DFT results

| compound | symmetry | functional | volume [Å³/atom] | experiment |
|---|---|---|---|---|
| cubic ZrAuIn | F-43m | DFT-r2SCAN | 22.5 | - |
| orthorhombic CaTiO3 | - | DFT-HSE06 | 11.1 | volume = 11.18 Å³/atom (diffraction) |
| Sr2AuN | Cmcm | DFT-r2SCAN | 23.5 | volume = 23.61 Å³/atom (diffraction) |
| HfTiN | Cmmm | DFT-r2SCAN | 13.8 | - |